DFT results

Within PBEsol, the (010) surface of Ni2GaAs in Pmc21 (17.4 Å film) (remark: doubtful) is found to have an electronic DOS in a window of about ±0.2 eV centered on the Fermi energy of 0.411 states/eV per atom. A 2D slab of 2H-SnS2 (2-layer) was studied in PBE+D3(BJ), where its avg. NN distance rNN equals 2.580 Å, its distance between the outermost atomic planes equals 8.793 Å and its mean interlayer distance equals 5.831 Å. Experimentally, Ni (Fm-3m) has a bulk modulus of 186 GPa (300 K). fcc Ni was studied in EAM (force field), where its bulk modulus equals 181 GPa. A (100) slab of Si2CN4 in Aea2, orthorhombic (8.3 Å thick film) was studied in PBE0@PBE, where its electron affinity χ equals 2.01 eV. A neutral vacant Ge site (site 2 of 3) in SiGe3S4Se4 in P1, triclinic (vs. pure elements, 36 atoms/cell) was studied in PBE (remark: doubtful: it includes the strain energy of another functional's geometry), where its defect formation energy equals 2.36 eV. HfWSn2Si4O16 in P-4m2, tetragonal was studied in SCAN, where its calculated energy band gap equals 0.00 eV. A 2D slab of SnPtS4 in C2/m, monoclinic (2-layer) was studied in PBE, where its valence band maximum below the vacuum level equals 6.17 eV. Within LDA, S at the C position in HfC in I4/mmm, tetragonal (+0.5% (001) epitaxial strain, dopant fraction 1/16) is found to have an electronic DOS in a window of about ±0.4 eV centered on the Fermi energy of 0.174 states/eV per atom. A neutral Cd self-interstitial in MgCd3O4 in P-43m, cubic (cell size N_atoms = 32) was studied in PBEsol, where its largest displacement of a host atom equals 2.333 Å. Within PBE+D3(BJ), a sheet of Ga6SeS5 (remark: doubtful: it includes the strain energy of another functional's geometry) is found to have a mixing energy relative to isostructural GaSe and GaS sheets of 1.788 meV atom⁻¹. Within r²SCAN, neutral H at an interstitial site in GeSi3 in P3m1, trigonal (cell size N_atoms = 48) (remark: doubtful: the moment doesn't fit the electron count, so bands are partly filled on this k-mesh) is found to have a calculated largest energy gap near the Fermi level of 0.271 eV and a calculated E_LUMO − E_HOMO of 0.000 eV. Within PBE+D3(BJ), In4TeSSe2 in Cm, monoclinic is found to have a volume of 30.1 Å³ per atom. Ge2SnSiO8 in P1 was studied in r²SCAN+D3(BJ), where its harmonic mean of the directional hole effective masses equals 3.711 m0. In experiments on Mo2C (Pbcn), a = 4.731 Å (powder XRD, on the paper's own axes). Mo2C in Pbcn, orthorhombic was studied in LDA, where its lattice parameter a equals 4.690 Å, its unit cell dimension b equals 5.966 Å and its lattice constant c equals 5.149 Å. A neutral vacant Ti site in TiMoTe4 in P-6m2, hexagonal (cell size N_atoms = 24) was studied in optB88-vdW, where its electronic DOS in a window of about ±0.4 eV centered on the Fermi energy equals 0.373 states/eV per atom. Within PBE, the (11-20) surface of WMo2 in P-3m1 (6.7 Å film) is found to have an avg. NN distance rNN of 2.676 Å, a distance between the top and bottom atomic planes of the slab of 4.330 Å and a min. internuclear distance of 2.671 Å.